DFT results

compound; space group; case; method; remark; result; experimental value
NbTi₅C₆; #164; neutral point defect V_C (site 1 of 3), 48-atom supercell, referenced to the pure elements; HSE06 hybrid DFT; doubtful: it includes the strain energy of another functional's geometry; E_f 1.2 eV; -
Pd₄Pt₂Ge₃; #38; -; HSE06 hybrid DFT; doubtful: the cell and its end members may not have kept one structure; E_mix (ref. Pt₂Ge and Pd₂Ge, both P6̄2m) -36.80 meV atom⁻¹; -
Cr₃Si₄(110) surface; #139; 4.3-Å-thick slab; PET-OMat-S (machine-learned potential); -; surface energy per unit area 1.7 J/m²; -
MoCrC; #156; neutral point defect V_Cr, calculated in a cell of 27 atoms; HSEsol; -; density of states N(E) averaged over approximately E_F ± 0.4 eV 0.451 states/eV per atom; -
Cs₂PdBi₂(010) surface; #63; 15.1-Å-thick slab; r2SCAN meta-GGA; -; surface energy per unit area 0.2 J/m²; -
HfZr₂Cu; #123; -; HSE06 hybrid DFT; doubtful: it includes the strain energy of another functional's geometry; E_f -0.1 eV atom⁻¹; -
Ba₂Sr₃In₅Sn; #187; neutral point defect Sn_In (10-fold site), calculated in a cell of 33 atoms; GGA-PBEsol; -; density of states N(E) averaged over approximately E_F ± 0.4 eV 0.452 states/eV per atom; -
Pt₈CuAg; #83; -; r2SCAN meta-GGA; -; bulk modulus B_0 238 GPa; -
Zr2TiN; P63/mmc; (11-20) surface, 6.3 Å film; r²SCAN+D3(BJ)-ATM+SOC; -; density of states N(E) averaged over approximately E_F ± 0.2 eV 1.107 states/eV per atom; -
AgBSe₂; #122; -; DD-RSH-CAM; -; calculated energy gap 2.8 eV; -
Cs₆Li₉S₂Br₁₃; #1; dopants far apart; HSE06 hybrid DFT; -; "calculated largest energy gap near the Fermi level 2.717 eV; calculated gap between the highest occupied and lowest unoccupied levels 2.197 eV; net spin magnetization integrated over the cell 2 Bohr magnetons; max. atomic spin moment m_s 0.574 Bohr magnetons"; -
LaVO₄; #125; -; GGA-PBEsol; -; cell volume per atom 13 Å^3/atom; LaVO4 (P21/c): volume 13.90 Å³/atom (293 K, diffraction)
PtPdSi₂(010) surface; #11; 3.6-Å-thick slab; r2SCAN meta-GGA; -; "⟨d_NN⟩ 2.405 Å; z_max − z_min of the slab's atomic positions 2.551 Å; shortest interatomic distance 2.395 Å"; -
Sc4PdNi3; R-3m; -; HSEsol; -; calculated energy gap 0.0 eV; -
Cu₂FeAlO₄(101̄0) surface; #164; 9.8-Å-thick slab; r²SCAN+rVV10; -; VBM depth below vacuum 5.0 eV; -
γ′-Ni₃Al; -; point defect Nb_Al, 1 in every 8 substituted; HSE06 hybrid DFT; -; "density of states N(E) averaged over approximately E_F ± 0.4 eV 0.222 states/eV per atom; spin polarization P close to the Fermi level -23.55 %; max. atomic spin moment m_s 0.323 Bohr magnetons"; -